Simulation summary

In experiments on HfTiO4 (orthorhombic alpha-PbO2 type, disordered, Pbcn), the formation enthalpy is -2034 kJ/mol, or -3.513 eV/atom (powder, 298 K, oxide-melt solution calorimetry with tabulated oxide enthalpies). HfTiO4 (P4/nmm) was studied in DFT (r2SCAN), where its formation energy equals -3.44 eV per atom.